First-principles data

crystal & space group & case & measured & functional & result \\
\hline
W2IrPt & Pmm2 & - & - & DFT (r2SCAN) & ΔE_f -0.28 eV per atom \\
Si & - & pressurized to 6 GPa & Si (Fd-3m) at ambient pressure: band gap 1.17 eV (indirect) & hybrid DFT (HSE06) & calculated bandgap energy 1.07 eV \\
magnesium scandium boride MgScB4 & Pmmm & - & - & DFT-PBEsol & density of states within about 0.4 eV of the Fermi energy 0.205 states/eV per atom; Hill-averaged shear modulus G_H 165.7 GPa; E_Hill 379.0 GPa; max. Γ phonon freq. (computed cell) 804.8 cm⁻¹; alloy formation enthalpy from the P6/mmm parent compounds MgB2 and ScB2 -3.783 meV/atom; VRH Poisson's ratio 0.143 \\
rutile SnO2 & - & - & volume 11.91 Å³/atom (diffraction) & optB86b-vdW & volume 12.4 Å³/atom \\